DFT results

- CoPtGeSi [Pmn2_1, #31], (100)-oriented surface, 8.7 Å film: GGA-PBEsol calculated band gap 0.00 eV
- Hf3ZrTi2N6 [Pm, #6]: GGA-PBEsol calculated band gap 0.00 eV
- Y2Sc2InN5 [C2/m, #12], (100)-oriented surface, 19.2 Å film: HSE06 hybrid DFT calculated band gap 0.25 eV
- theta-Al2O3, (100)-oriented surface, 22.9 Å film: HSE06@PBE calculated band gap 6.16 eV [expt.: bulk Al2O3 (θ, C2/m): band gap = 7.4 eV]
- zincblende InBi: GGA-PBE calculated band gap 0.00 eV
- In5GaAs3P3 [Pm, #6]: HSE06@PBE calculated band gap 0.96 eV
- Al5P3As2, (100) film, about 8 Å thick ({110} on the underlying cubic axes), with Sb for the outermost As: r2SCAN+D4 calculated band gap 1.52 eV
- Cs2AgInBr5Cl [I4mm]: HSE06 hybrid DFT calculated band gap 1.32 eV
- Cd2ZnSSe2 [I-4m2, #119]: r2SCAN meta-GGA calculated band gap 1.32 eV
- PdNi [C2/m, #12], (001)-oriented surface, 17.3 Å film: r2SCAN meta-GGA calculated band gap 0.00 eV
- Ag3Pt [Pm-3m, #221], (111)-oriented surface, 6.9 Å film: GGA-PBEsol calculated band gap 0.00 eV
- NaLiO8Cl2 [Amm2, #38]: HSE06@PBE calculated band gap 7.49 eV
- AlAs, (110) film, about 14 Å thick, with Sb for the outermost As: PBE0@PBE calculated band gap 1.49 eV
- PbF2 [P41212], (001) surface, 8.0 Å film: r2SCAN meta-GGA calculated band gap 4.99 eV [expt.: bulk PbF2 (Fm-3m): band gap = 5.84 eV (298 K, reflectance)]
- TaVP2 [Imm2, #44], (010)-oriented surface, 4.9 Å film: GGA-PBE calculated band gap 0.00 eV
- Si2P2S [Cmc2_1, #36]: HSE06 hybrid DFT calculated band gap 2.07 eV
- Ge5Si2C5 [Pm]: PBE+D3(BJ) calculated band gap 0.00 eV
- LiAlPI [R3m, #160], (11-20)-oriented surface, 4.2 Å film: DFT-LDA (remark: doubtful: the cells may differ in a second way, such as a distortion that only some of them made, so their differences needn't come from the stated change) calculated band gap 2.41 eV
- GeSiO4 [C2221], (110) surface, 15.2 Å film: vdW-DF-cx calculated band gap 4.05 eV
- Fe3Co2Ni [Cmmm, #65]: GGA-PBE calculated band gap 0.00 eV
- ordered CdSe0.8S0.2 [F222, #22]: r2SCAN meta-GGA calculated band gap 1.02 eV
- BaSrZrTiO6 [Pmmm, #47]: HSEsol calculated band gap 3.67 eV
- HfZrS4 [C2/m]: PBE+D3(BJ) calculated band gap 0.73 eV
- TiTaAlC [P-3m1, #164]: r2SCAN+SOC calculated band gap 0.00 eV